Simulation summary

## lead nickel tungstate (Fm-3m, no. 225)
PBE+U results
theoretical gap between occupied and unoccupied bands at the sampled k-points (may overestimate the band gap, reported as 0 below 0.1 eV): 3.11 eV

## Al3In3PAs5 (Cm, no. 8), uniaxial strain ∥ [001]: -1.5%
PBEsol results
volume: 24.8 A^3/atom

## rhombohedral perovskite lanthanum gallate, biaxially strained by +1.5% in the (0001) plane
MACE-MPA-0 (machine-learned potential) results
elastic strain energy: 5.888 meV/atom
direction-averaged in-plane stress σip (positive for tension): 5.097 GPa

## TiZr2HfO8 (Pmm2, no. 25)
GLLB-SC results
theoretical minimum direct band gap: 4.978 eV

## tungsten mononitride (P63mc, no. 186)
AM05 results
theoretical band gap: 0.00 eV

## Fe6HfGe6 (P6/mmm, no. 191)
PBE results
volume: 13.8 A^3/atom
experimental value: volume = 13.48 Å³/atom (diffraction)

## molybdenum
LDA results
remark: doubtful
bulk modulus B: 292 GPa
experimental value: bulk modulus = 273 GPa (bcc, 298 K)

## Pd4PbSi (Pmmn)
MACE-MPA-0 (machine-learned potential) results
remark: without LO-TO splitting
ω_max(Γ): 364 cm^-1

## NiPdSi2 (Pmc21, no. 26), biaxially strained by +2% in the (100) plane
MACE-MPA-0 (machine-learned potential) results
volume: 13.5 A^3/atom

## copper (I4/mmm, no. 139)
LDA results
density of states within about 0.2 eV of the Fermi energy: 0.295 states/eV per atom
mean Fermi speed: 11.10 10⁵ m/s

## TiKPBr2 (P-6m2, no. 187)
PBEsol results
density of states within about 0.2 eV of the Fermi energy: 0.263 states/eV per atom
Voigt–Reuss–Hill shear modulus: 8.36 GPa
Young's modulus E in the Hill approximation: 23.47 GPa
elastic stiffness coefficient c11: 54.61 GPa
elastic stiffness coefficient c12: 53.23 GPa
elastic stiffness coefficient c13: 17.97 GPa

## Ni4ScY3Sb4 (P-43m, no. 215)
PBEsol results
theoretical band gap: 0.27 eV

## TiWS3Se (P3m1)
LDA results
remark: doubtful
density of states within about 0.2 eV of the Fermi energy: 0.219 states/eV per atom

## nitratine (sodium nitrate) (R-3c, no. 167), uniaxial strain ∥ [11-20]: -0.5%
PBE results
volume: 13.1 A^3/atom
experimental value: unstrained NaNO3 (R-3c): volume = 12.48 Å³/atom (293 K, diffraction)

## WSeTe, sheet
HSE06 results
valence band maximum below the vacuum level: 5.14 eV

## Bi3SbSe6, sheet, +2% uniaxial strain in its plane, at right angles to a shortest lattice vector, other dimensions held
PBEsol results
valence band maximum below the vacuum level: 5.77 eV